{"compound": "AuAsSe4", "space_group": "#2", "method": "rVV10", "G_VRH [GPa]": 7.99, "aggregate Young's modulus Y (VRH) [GPa]": 21.12, "highest zone-center phonon frequency of the computed cell [cm⁻¹]": 278.0, "Poisson's ratio ν_H in the Hill approximation": 0.321}
{"compound": "W5Nb3", "space_group": "Pm", "method": "MACE-MPA-0 (machine-learned potential)", "G_VRH [GPa]": 64.04, "aggregate Young's modulus Y (VRH) [GPa]": 176.6, "Poisson's ratio ν_H in the Hill approximation": 0.379, "longitudinal sound speed in the polycrystalline material [km s⁻¹]": 4.745, "S-wave velocity of the polycrystalline material [km s⁻¹]": 2.094, "θ_D^el [K]": 273.6}
{"compound": "Au2In3Sn", "space_group": "#160", "method": "PET-OMAD-S (machine-learned potential)", "G_VRH [GPa]": 12.31, "aggregate Young's modulus Y (VRH) [GPa]": 34.81, "elastic modulus C11 [GPa]": 84.02, "elastic modulus C12 [GPa]": 59.73, "elastic modulus C13 [GPa]": 59.63, "elastic modulus C33 [GPa]": 83.37}
{"compound": "CdY2PbO6", "space_group": "R3", "method": "PBEsol", "G_VRH [GPa]": 46.22, "aggregate Young's modulus Y (VRH) [GPa]": 124.1, "elastic modulus C11 [GPa]": 222.7, "elastic modulus C12 [GPa]": 129.8, "elastic modulus C13 [GPa]": 91.53}
{"compound": "Sc2FePd", "space_group": "#123", "method": "MACE-MPA-0 (machine-learned potential)", "G_VRH [GPa]": 47.80, "aggregate Young's modulus Y (VRH) [GPa]": 125.6, "elastic modulus C11 [GPa]": 191.7, "elastic modulus C12 [GPa]": 75.01, "elastic modulus C13 [GPa]": 78.67, "elastic modulus C33 [GPa]": 166.7}
{"compound": "Ga3PAsSb", "space_group": "#156", "method": "PBEsol", "G_VRH [GPa]": 39.46, "aggregate Young's modulus Y (VRH) [GPa]": 98.49, "elastic modulus C11 [GPa]": 123.7, "elastic modulus C12 [GPa]": 38.37, "elastic modulus C13 [GPa]": 31.67, "elastic modulus C33 [GPa]": 135.4}
{"compound": "Sn2SiGe3", "space_group": "#8", "method": "PET-OMAD-S (machine-learned potential)", "G_VRH [GPa]": 28.74, "aggregate Young's modulus Y (VRH) [GPa]": 73.70, "Poisson's ratio ν_H in the Hill approximation": 0.282, "empirical Vickers hardness estimate [GPa]": 4.340, "longitudinal sound speed in the polycrystalline material [km s⁻¹]": 4.281, "S-wave velocity of the polycrystalline material [km s⁻¹]": 2.358}
{"compound": "TaAgNi2", "space_group": "#139", "method": "MACE-MPA-0 (machine-learned potential)", "G_VRH [GPa]": 66.05, "aggregate Young's modulus Y (VRH) [GPa]": 177.5, "elastic modulus C11 [GPa]": 244.0, "elastic modulus C12 [GPa]": 135.6, "elastic modulus C13 [GPa]": 177.5, "elastic modulus C33 [GPa]": 242.6}
{"compound": "V5Si", "space_group": "#166", "method": "HSE06", "G_VRH [GPa]": 71.28, "aggregate Young's modulus Y (VRH) [GPa]": 191.6, "Poisson's ratio ν_H in the Hill approximation": 0.344, "longitudinal sound speed in the polycrystalline material [km s⁻¹]": 7.063, "S-wave velocity of the polycrystalline material [km s⁻¹]": 3.445, "θ_D^el [K]": 489.6}
{"compound": "Cd3Hg3SeTe5", "space_group": "#25", "method": "Stillinger-Weber (force field)", "G_VRH [GPa]": 17.92, "aggregate Young's modulus Y (VRH) [GPa]": 47.32, "Poisson's ratio ν_H in the Hill approximation": 0.321, "longitudinal sound speed in the polycrystalline material [km s⁻¹]": 3.116, "S-wave velocity of the polycrystalline material [km s⁻¹]": 1.601, "θ_D^el [K]": 166.8}
{"compound": "Li4HfPtO6", "space_group": "C2", "method": "SevenNet-l3i5 (machine-learned potential)", "G_VRH [GPa]": 38.91, "aggregate Young's modulus Y (VRH) [GPa]": 101.4, "highest zone-center phonon frequency of the computed cell [cm⁻¹]": 583.7, "ΔH_mix relative to Li2PtO3 (C2/m) and Li2HfO3 (C2/m) [meV atom⁻¹]": 7.490, "Poisson's ratio ν_H in the Hill approximation": 0.302, "longitudinal sound speed in the polycrystalline material [km s⁻¹]": 4.455}
{"compound": "PtNiSi", "space_group": "P3m1", "method": "MACE-MPA-0 (machine-learned potential)", "G_VRH [GPa]": 45.38, "aggregate Young's modulus Y (VRH) [GPa]": 124.8, "elastic modulus C11 [GPa]": 266.8, "elastic modulus C12 [GPa]": 166.1, "elastic modulus C13 [GPa]": 134.7, "elastic modulus C33 [GPa]": 166.1}
{"compound": "PtRh2Cd", "space_group": "#65", "method": "PET-MAD-S 1.6 (machine-learned potential)", "G_VRH [GPa]": 81.26, "aggregate Young's modulus Y (VRH) [GPa]": 214.6, "Poisson's ratio ν_H in the Hill approximation": 0.320, "longitudinal sound speed in the polycrystalline material [km s⁻¹]": 4.688, "S-wave velocity of the polycrystalline material [km s⁻¹]": 2.410, "θ_D^el [K]": 324.2}
{"compound": "CsLiSnCl6", "space_group": "#149", "method": "MACE-MPA-0+D3(BJ) (machine-learned potential)", "G_VRH [GPa]": 6.42, "aggregate Young's modulus Y (VRH) [GPa]": 16.77, "elastic modulus C11 [GPa]": 29.00, "elastic modulus C12 [GPa]": 12.63, "elastic modulus C13 [GPa]": 9.91, "elastic modulus C33 [GPa]": 15.27}
{"compound": "Y4RuAg3", "space_group": "#123", "method": "PET-OMat-S (machine-learned potential)", "G_VRH [GPa]": 29.47, "aggregate Young's modulus Y (VRH) [GPa]": 77.86, "elastic modulus C11 [GPa]": 112.0, "elastic modulus C12 [GPa]": 49.69, "elastic modulus C13 [GPa]": 57.94, "elastic modulus C33 [GPa]": 98.47}
{"compound": "CsLiSO4", "space_group": "F-43m", "method": "PBEsol", "G_VRH [GPa]": 19.30, "aggregate Young's modulus Y (VRH) [GPa]": 50.02, "elastic modulus C11 [GPa]": 58.95, "elastic modulus C12 [GPa]": 31.86, "elastic modulus C44 [GPa]": 24.46}
{"compound": "Rb2TlAsO4", "space_group": "#44", "method": "PBEsol", "G_VRH [GPa]": 13.34, "aggregate Young's modulus Y (VRH) [GPa]": 34.34, "Poisson's ratio ν_H in the Hill approximation": 0.287, "longitudinal sound speed in the polycrystalline material [km s⁻¹]": 2.898, "S-wave velocity of the polycrystalline material [km s⁻¹]": 1.584}
{"compound": "Ga3AlAs2Sb2", "space_group": "#156", "method": "r²SCAN", "G_VRH [GPa]": 37.56, "aggregate Young's modulus Y (VRH) [GPa]": 93.62, "elastic modulus C11 [GPa]": 115.7, "elastic modulus C12 [GPa]": 40.96, "elastic modulus C13 [GPa]": 25.44, "elastic modulus C33 [GPa]": 138.2}
{"compound": "Ta2WMo", "space_group": "F-43m", "method": "EAM (force field)", "G_VRH [GPa]": 98.92, "aggregate Young's modulus Y (VRH) [GPa]": 260.4, "elastic modulus C11 [GPa]": 347.9, "elastic modulus C12 [GPa]": 180.2, "elastic modulus C44 [GPa]": 110.5, "Poisson's ratio ν_H in the Hill approximation": 0.316}
{"compound": "Au4PdSn3", "space_group": "Pmm2", "method": "PET-MAD-S 1.6 (machine-learned potential)", "G_VRH [GPa]": 14.91, "aggregate Young's modulus Y (VRH) [GPa]": 42.32, "Poisson's ratio ν_H in the Hill approximation": 0.419, "longitudinal sound speed in the polycrystalline material [km s⁻¹]": 2.990, "S-wave velocity of the polycrystalline material [km s⁻¹]": 1.119, "θ_D^el [K]": 135.3}
{"compound": "ZnHgSSe", "space_group": "#9", "method": "PBEsol", "G_VRH [GPa]": 22.28, "aggregate Young's modulus Y (VRH) [GPa]": 59.82, "highest zone-center phonon frequency of the computed cell [cm⁻¹]": 307.6, "ΔH_mix relative to Hg2SSe (I-42d) and Zn2SSe (I-42d) [meV atom⁻¹]": 6.877, "Poisson's ratio ν_H in the Hill approximation": 0.342, "longitudinal sound speed in the polycrystalline material [km s⁻¹]": 3.742}
{"compound": "NbVCN", "space_group": "#187", "method": "PET-OMat-S (machine-learned potential)", "G_VRH [GPa]": 150.3, "aggregate Young's modulus Y (VRH) [GPa]": 381.4, "elastic modulus C11 [GPa]": 426.6, "elastic modulus C12 [GPa]": 121.8, "elastic modulus C13 [GPa]": 223.5, "elastic modulus C33 [GPa]": 553.1}
{"compound": "Cd2Zn2S3Se", "space_group": "#160", "method": "Stillinger-Weber (force field)", "G_VRH [GPa]": 39.46, "aggregate Young's modulus Y (VRH) [GPa]": 99.84, "elastic modulus C11 [GPa]": 125.1, "elastic modulus C12 [GPa]": 44.17, "elastic modulus C13 [GPa]": 41.24, "elastic modulus C33 [GPa]": 133.8}
{"compound": "ZrRh2Ag", "space_group": "#123", "method": "PET-OMat-S (machine-learned potential)", "G_VRH [GPa]": 74.67, "aggregate Young's modulus Y (VRH) [GPa]": 195.2, "elastic modulus C11 [GPa]": 229.2, "elastic modulus C12 [GPa]": 120.2, "elastic modulus C13 [GPa]": 144.4, "elastic modulus C33 [GPa]": 248.9}
{"compound": "RbTlSe", "space_group": "#160", "method": "PET-OMAD-S (machine-learned potential)", "G_VRH [GPa]": 6.85, "aggregate Young's modulus Y (VRH) [GPa]": 18.03, "elastic modulus C11 [GPa]": 21.86, "elastic modulus C12 [GPa]": 11.26, "elastic modulus C13 [GPa]": 14.57, "elastic modulus C33 [GPa]": 23.82}
{"compound": "ordered TlI0.75Cl0.25", "space_group": "#8", "method": "rVV10", "G_VRH [GPa]": 6.47, "aggregate Young's modulus Y (VRH) [GPa]": 17.41, "highest zone-center phonon frequency of the computed cell [cm⁻¹]": 119.2, "ΔH_mix relative to TlI (Cmcm) and TlCl (Cmcm) [meV atom⁻¹]": 20.39, "Poisson's ratio ν_H in the Hill approximation": 0.346}
{"compound": "BaBi2S2O4", "space_group": "#5", "method": "SevenNet-0 (machine-learned potential)", "G_VRH [GPa]": 19.88, "aggregate Young's modulus Y (VRH) [GPa]": 52.53, "highest zone-center phonon frequency of the computed cell [cm⁻¹]": 509.6, "Poisson's ratio ν_H in the Hill approximation": 0.322, "longitudinal sound speed in the polycrystalline material [km s⁻¹]": 3.585, "S-wave velocity of the polycrystalline material [km s⁻¹]": 1.839}
{"compound": "CaTaNO2", "space_group": "#99", "method": "PBEsol", "G_VRH [GPa]": 59.30, "aggregate Young's modulus Y (VRH) [GPa]": 153.7, "elastic modulus C11 [GPa]": 325.6, "elastic modulus C12 [GPa]": 76.45, "elastic modulus C13 [GPa]": 110.0, "elastic modulus C33 [GPa]": 102.2}
{"compound": "M-yttrium tantalate", "method": "PET-OMAD-S (machine-learned potential)", "G_VRH [GPa]": 76.53, "aggregate Young's modulus Y (VRH) [GPa]": 197.9, "Poisson's ratio ν_H in the Hill approximation": 0.293, "longitudinal sound speed in the polycrystalline material [km s⁻¹]": 5.845, "S-wave velocity of the polycrystalline material [km s⁻¹]": 3.163, "θ_D^el [K]": 458.0, "lab value": "YTaO4 (P2/c): Young's modulus 182 GPa (film, nanoindentation)"}
{"compound": "CdTiTeO6", "space_group": "#149", "method": "PBEsol", "G_VRH [GPa]": 47.01, "aggregate Young's modulus Y (VRH) [GPa]": 125.1, "elastic modulus C11 [GPa]": 255.2, "elastic modulus C12 [GPa]": 137.8, "elastic modulus C13 [GPa]": 70.57}
{"compound": "HfTi2Pt4Sb4", "space_group": "#121", "method": "PET-MAD-S 1.6 (machine-learned potential)", "G_VRH [GPa]": 33.80, "aggregate Young's modulus Y (VRH) [GPa]": 91.49, "elastic modulus C11 [GPa]": 135.4, "elastic modulus C12 [GPa]": 92.38, "elastic modulus C13 [GPa]": 89.58, "elastic modulus C33 [GPa]": 124.8}
{"compound": "NaBaAs", "space_group": "#187", "method": "LDA", "G_VRH [GPa]": 14.12, "aggregate Young's modulus Y (VRH) [GPa]": 37.20, "elastic modulus C11 [GPa]": 68.29, "elastic modulus C12 [GPa]": 37.32, "elastic modulus C13 [GPa]": 9.55, "elastic modulus C33 [GPa]": 62.44}